First-principles data

Compound & Symmetry & System & experiment & Theory & Remark & Result \\
\hline
21R-SiC & R3m, rhombohedral & - & SiC (P3m1): volume 10.34 Å³/atom (diffraction) & PET-OMAD-S+D3(BJ) (machine-learned potential) & - & average volume per atom 10.2 Å3/atom \\
ordered Sn$_{0.25}$Si$_{0.375}$Ge$_{0.375}$ & Pm, monoclinic & - & - & PET-OMat-S (machine-learned potential) & - & bulk modulus B 58 GPa \\
sodium lithium arsenide NaLi$_2$As & R3m, rhombohedral & - & - & MACE-MPA-0 (machine-learned potential) & - & formation energy from the elements -0.56 eV atom⁻¹ \\
niobium silicide NbSi & P2$_1$3, cubic & - & - & r2SCAN & - & electron-phonon coupling parameter 0.469; electronic MFP λ$_e$ (T = 300 K) 5.430 nm \\
NaBiF6 & P312 & - & - & HSE06 & without LO-TO splitting & top zone-centre optical mode 581 1/cm \\
NiCo$_2$Si$_3$P$_6$ & C2, monoclinic & biaxially strained by +1.2% in the (010) plane & - & SevenNet-0 (machine-learned potential) & doubtful: it relaxed to a cell whose proportions differ from the given one's by over 8%; without LO-TO splitting & top zone-centre optical mode 453 1/cm \\
AlIn$_5$P$_4$As$_2$ & P3m1, trigonal & biaxially strained by +0.8% in the (0001) plane & - & HSE06 & - & calculated E$_g$ (direct) 1.228 eV; ΔE vs. the undeformed cell 1.491 meV per atom; mean biaxial stress (tension positive) 1.153 GPa \\
sodium platinum selenide NaPt$_2$Se$_3$ & R-3m, rhombohedral & - & - & LDA & - & average volume per atom 21.8 Å3/atom \\
InKC$_2$O$_6$ & R-3, rhombohedral & biaxially strained by +1.6% in the (0001) plane & - & r2SCAN & - & static relative permittivity 7.0 \\
CuGeAsTe & R3m, rhombohedral & - & - & vdW-DF3-opt2 & - & DOS within ~0.2 eV of E$_F$ 0.305 states/eV per atom; Fermi velocity averaged over the Fermi surface 4.489 10⁵ m/s \\
cadmium cobalt tin selenide CdCoSnSe$_4$ & I-4, tetragonal & - & - & r2SCAN0 & not the ground state & calculated band gap E$_g$ 2.70 eV \\
TlOsOCl$_4$ & C2/m, monoclinic & - & - & SCAN+rVV10 & - & formation energy from the elements -0.90 eV atom⁻¹ \\